Computed values

| formula | symmetry | theory | remark | result | observed |
|---|---|---|---|---|---|
| Cu3SbSe3 | No. 62 | SCAN | - | E_form -0.13 eV per atom | formation enthalpy = -164 kJ/mol (at 298 K, by electromotive force measurements) |
| Be | No. 194 | rVV10 | - | bulk modulus 126 GPa | bulk modulus = 114 GPa (isotropic) |
| rock-salt RbBr | Fm-3m | revTPSS | without LO-TO splitting | top zone-centre optical mode 77 cm-1 | RbBr (Fm-3m): highest zone-centre phonon = 88 cm⁻¹ (film, far-infrared transmission) |
| α-AlC2Ti3 | - | vdW-DF-cx | - | E_form -0.86 eV per atom | - |
| ureyite (CrNaO6Si2) | - | revTPSS | in its own antiferromagnetic order | net magnetization 0.00 μ_B/atom | - |
| Heusler Co2TiAl | Fm-3m | MACE-MPA-0 (a learned potential that was trained on PBE), at its own relaxed structure and not DFT's | - | E_form -0.62 eV per atom | formation enthalpy = -220 kJ/mol (powder, 298 K, high-temperature direct synthesis calorimetry) |
| Ce15B8N25 | R-3c | revPBE+D3 | - | E_form -1.43 eV per atom | - |
| cesium lutetium sulfide CsLu7S11 | No. 64 | vdW-DF3-opt2 | - | unit-cell edge length a 15.133 Å; unit cell dimension b 13.291 Å; length of lattice vector c 18.684 Å | a = 15.228, b = 13.357, c = 18.777 Å (293 K, diffraction, on the paper's own axes) |